We ran AM05+SOC on TiNiSi-type CoMnSi (ε_biax = +1% in the (001) plane) and found that its calculated band gap is 0.00 eV.
When zinc-blende aluminum nitride (at 6 gigapascals) is calculated with evGW0@r2SCAN, the calculated band gap is 5.30 eV. Measurements on AlN (zinc blende, F-43m) at ambient pressure find a band gap of 5.34 eV (indirect).
We ran r²SCAN on CuAu3 in Imm2 and found that its calculated band gap is 0.00 eV. In the lab, CuAu3 (ordered L1_2, Pm-3m) shows a band gap of 0 eV (metallic, no gap).
When AgIrHf in Cmcm (at the lattice parameters of HfIrCu) is calculated with HISS, the calculated band gap is 0.00 eV.
We ran HISS on TiZrSe6 in P-1 and found that its calculated band gap is 1.08 eV.
We ran r²SCAN on Zr2TaPb3O9 in P-3m1 and found that its calculated band gap is 0.00 eV.
When Ag4Co3IrTe8 in R-3m is calculated with r2SCAN-L, the calculated band gap is 0.00 eV.
We ran HISS on Heusler InPd2Mn and found that its calculated band gap is 0.00 eV.
When GaIn5P4Sb2 in Pmm2 is calculated with SCAN, the calculated band gap is 0.00 eV.
When TiAl2BaO6 in R-3 (R-3 ordered phase, 67% dissimilar pairs) is calculated with HSE, the calculated band gap is 5.10 eV.
We ran GGA-PBEsol on Pt9Pd2Mn in P4/mmm and found that its calculated band gap is 0.00 eV.
When CrMo4Si3 in I4/mcm ((100)-plane biaxial strain: +1%, cell clamped out of plane) is calculated with GAM, the calculated band gap is 0.00 eV.
When V2MoS2Se4 in P3m1 is calculated with r2SCAN+rVV10, the calculated band gap is 0.19 eV.
We ran r²SCAN on SnIrTiLi in F-43m and found that its calculated band gap is 1.22 eV.
We ran LAK on TaNbPt in P4/nmm and found that its calculated band gap is 0.00 eV.
When ZnPb5Se6 in C2/m (+3% [001] uniaxial strain) is calculated with evGW0@PBEsol, the calculated band gap is 0.76 eV.
When Bi2Al2Ca in R-3m is calculated with LDA, the calculated band gap is 0.00 eV.
We ran HSE on H-phase AlTi2C (ε_biax = +1.5% in the (10-10) plane) and found that its calculated band gap is 0.00 eV. Experiment gives unstrained AlTi2C (MAX phase, P63/mmc) a band gap of 0 eV (a metal, no gap).
We ran GGA-PBEsol on alpha-cadmium diphosphide (at 2 gigapascals) and found that its calculated band gap is 1.34 eV. Measurements on CdP2 (P43212) at ambient pressure find a band gap of 2.06 eV (single crystal, 300 K).
We ran HSEsol on Ni2PtCo5 in I4/mmm and found that its calculated band gap is 0.00 eV.
When C4H10N2O4 in Pccn (ε_biax = -1% in the (010) plane) is calculated with MS0, the calculated band gap is 5.78 eV.
We ran DD-r2SCANH on AgGdOS in P4/nmm and found that its calculated band gap is 2.42 eV.
We ran HSE on Zn5Hg3S5Se3 in P3m1 (ε_biax = -1% in the (0001) plane) and found that its calculated band gap is 0.63 eV.
When Cs2Cu2ZrTe4 in C222 (-2.25% biaxial strain in the (001) plane, other dimensions held) is calculated with HSE, the calculated band gap is 1.90 eV.